Benchmark for iridarsenite (IrAs2) (P21/c)

Volume. Calculations give 18.31 Å³/atom with BEEF-vdW, 18.04 Å³/atom with DFT-PBE, 17.64 Å³/atom with DFT-r2SCAN, 17.48 Å³/atom with r2SCAN+rVV10, 17.46 Å³/atom with r2SCAN+D4, 17.17 Å³/atom with r2SCAN0, 17.44 Å³/atom with DFT-PBEsol, 18.06 Å³/atom with PET-OMat-S (machine-learned potential), 18.3 Å³/atom with B3LYP, 17.35 Å³/atom with PBE0, 17.11 Å³/atom with DFT (LDA), 17.76 Å³/atom with optB86b-vdW, 17.36 Å³/atom with DFT-HSE06 and 16.76 Å³/atom with HSE06+D3. Experiment gives 17.34 Å³/atom (diffraction).

Density. Calculations give 11.12 g/cm³ with HSEsol, 10.73 g/cm³ with DFT-r2SCAN, 10.83 g/cm³ with r2SCAN+rVV10, 10.5 g/cm³ with DFT-PBE, 10.84 g/cm³ with DFT-PBEsol and 10.9 g/cm³ with DFT-HSE06. In the lab it is 10.9 g/cm³ (iridarsenite, calculated from X-ray cell), 10.86 g/cm³ (300 K), 10.83 g/cm³ (arsenopyrite, 298 K) and 10.92 g/cm³ (arsenopyrite, 298 K).

Band gap. Calculations give 1.31 eV with DFT-HSE06, 0.87 eV with DFT-PBEsol, 0.78 eV with BEEF-vdW, 0.82 eV with optB86b-vdW, 0.76 eV with optB88-vdW, 0.79 eV with WC, 2.06 eV with PBE0, 0.90 eV with DFT-r2SCAN, 0.85 eV with LAK, 1.37 eV with GW (G0W0@HSE06), 0.92 eV with mBJ, 1.06 eV with GLLB-SC, on the r2SCAN structure, 0.81 eV with OFR2 and 0.92 eV with r2SCAN+D3. In the lab it is 1.0 eV (optical gap, 300 K, direct, approximate).